Simulation summary

[DFT (r2SCAN)] Pt3Ge7Ru4O21 (Cmc2_1), no spin: average volume per atom = 10 Å³/atom
[DFT (r2SCAN)] ZnAuF3 (P4_2/mmc): average volume per atom = 17 Å³/atom
[DFT (r2SCAN)] RaRuO4 (I41/amd): average volume per atom = 18 Å³/atom
[DFT-PBEsol] TiIr3O8 (P2): average volume per atom = 10 Å³/atom
[DFT (r2SCAN)] TlOsO3 (P1): average volume per atom = 14 Å³/atom
[r2SCAN+rVV10] NiSb2Te5 (I4/mmm): average volume per atom = 27 Å³/atom
[r2SCAN+rVV10] CuGa2PS2 (I-4m2): average volume per atom = 19 Å³/atom
[DFT (r2SCAN)] Zn3(PO4)2 (P-1): average volume per atom = 11 Å³/atom; vs measured: Zn3(PO4)2 (C2/c): volume 12.80 Å³/atom (diffraction)
[r2SCAN+rVV10] AlSbO4 (P-42_1m): average volume per atom = 10 Å³/atom
[DFT (r2SCAN)] RhTl3H6 (R-3m), no spin: average volume per atom = 14 Å³/atom
[DFT (r2SCAN)] ZnPd2SiO5 (P222_1): average volume per atom = 12 Å³/atom
[DFT (r2SCAN)] Li4O (Pmmn): average volume per atom = 13 Å³/atom
[r2SCAN+rVV10] GeS4 (Fdd2): average volume per atom = 28 Å³/atom
[DFT (r2SCAN)] BaMn3FeF11 (C2): average volume per atom = 14 Å³/atom
[DFT (r2SCAN)] SrO (Pa-3): average volume per atom = 20 Å³/atom; vs measured: SrO (Fm-3m): volume 14.99 Å³/atom (diffraction)
[DFT (r2SCAN)] Co13Pt3 (R3m): average volume per atom = 12 Å³/atom